DFT results

At the PBE+SOC level, the (0001) face of Ni3Sn-type Ti3In (9.5 Å thick) shows a calculated bandgap energy of 0.00 eV.
At the PBEsol level, the (11-20) face of CdZn4S5 (space group #160) (3.8 Å thick) shows a calculated bandgap energy of 2.58 eV. Experimentally, CdZn4S5 (alloy, F-43m) has a band gap of 3.25 eV (film, 190 nm, optical absorption).